Computed values

Task: estimate the PET-OMat-S (machine-learned potential) result for Rb3AgH4 [Imm2] (remark: without LO-TO splitting).
Answer: highest zone-center phonon frequency 1288 cm-1

Task: estimate the HSE06 result for scrutinyite-type SnO2 (+1.2% axial strain in the [001] direction).
Answer: theoretical smallest direct gap 3.132 eV, median energy of the optical transitions 11.05 eV, energy relative to the unstrained cell 1.211 meV/atom and uniaxial stress, positive in tension 2.929 GPa
When SnO2 (Pbcn) is measured, the band gap is 3.74 eV (film, optical transmission).

Task: estimate the optB88-vdW result for TiPd5Si [P4/mmm].
Answer: formation energy -0.63 eV/atom

Q: What does HSE06 give for Ca3FeRuO8 [R3m]?
A: The net magnetic moment is 0.40 μB/atom.

Q: What does rigid-ion Morse (force field) give for Mg7MnO8 [P4/mmm]?
A: The volume is 9.7 Å³/atom.

Q: What does DD-r²SCANH give for C6H2Br2N2O [P212121] (at p = 2 GPa)?
A: The theoretical band gap is 3.74 eV.

Q: What does GW (G0W0@HSE06) give for PdSBr [C2/m]?
A: The theoretical band gap is 2.11 eV.

Task: estimate the r²SCAN+rVV10 result for ScHSSe [Cmc21] (+3% biaxial strain in the (010) plane).
Answer: mean electron effective mass 1.07 m_e

Task: estimate the HSE06 result for NaZnBiSb [I4/mmm].
Answer: theoretical band gap 0.00 eV

Task: estimate the LDA result for CoPt3Ni2Si3 [Imm2] (+0.5% axial strain in the [001] direction).
Answer: density of states within about 0.2 eV of the Fermi level 0.688 states/eV per atom

Task: estimate the LDA result for a free-standing 2D crystal of ordered SnSe0.5Te0.5 (+2% in-plane biaxial strain).
Answer: mean electron effective mass 0.19 m_e

Task: estimate the rev-vdW-DF2 result for CuHS [Aem2].
Answer: volume 15.4 Å³/atom

Q: What does PET-OMat-S (machine-learned potential) give for Fe2S3 [C2/m]?
A: The volume is 15.8 Å³/atom.

Task: estimate the r2SCAN result for RbBrI6 [R-3m].
Answer: theoretical band gap 1.24 eV

Task: estimate the GW (G0W0@PBE) result for ordered In0.25Al0.75P [P-4m2].
Answer: theoretical band gap 2.20 eV

Q: What does GFN1-xTB (tight binding) give for ordered Si0.5Ge0.25Sn0.25 [Pmm2] (+1.5% (001) biaxial strain)?
A: The lowest optical phonon at the zone centre (negative if imaginary) is 60.83 cm⁻¹.